When Ca2CdP2 (Cmc21, orthorhombic) is calculated with HSE06+D3, the calculated direct band gap is 2.13 eV, the calculated band gap including spin-orbit coupling is 1.88 eV, the density is 3.79 g/cm3 and the E_hull (compound itself excluded from the hull) is -29 meV atom⁻¹. In experiments on it, the optical gap is 1.98 eV (at an unstated temperature, by optical measurements).

When Zn2GeO4 (Pnma, orthorhombic) is calculated with HSE, the calculated direct band gap is 4.04 eV and the calculated band gap including spin-orbit coupling is 4.04 eV. As measured, Zn2GeO4 (R-3) has a band gap of 4.68 eV. As measured, Zn2GeO4 (willemite, R-3) has a band gap of 4.6 eV.

We ran HSE06+D3 on schmitterite (UTeO5) (Pbcm) and found that its calculated direct band gap is 4.00 eV, its calculated band gap including spin-orbit coupling is 3.73 eV, its density is 7.11 g/cm3 and its E_hull (compound itself excluded from the hull) is -54 meV atom⁻¹. When it is measured, the density is 6.878 g/cm³ (schmitterite).

When Cd2ZnTe2Se (Cc, monoclinic) is calculated with HSE, the calculated direct band gap is 1.61 eV and the calculated band gap including spin-orbit coupling is 1.38 eV.

We ran HSE on Ba4Sb4Se11 (Pnnm, orthorhombic) and found that its calculated direct band gap is 1.70 eV and its calculated band gap including spin-orbit coupling is 1.63 eV.

When NaScP2S6 (P-31c, trigonal) is calculated with HSE, the calculated direct band gap is 3.51 eV.

When K2AgAs (Cmcm) is calculated with HSE, the calculated direct band gap is 1.97 eV and the calculated band gap including spin-orbit coupling is 1.81 eV.

We ran HSE on TmBiO3 (R3c, rhombohedral) (remark: 4f levels left out) and found that its calculated direct band gap is 4.47 eV and its calculated band gap including spin-orbit coupling is 3.91 eV.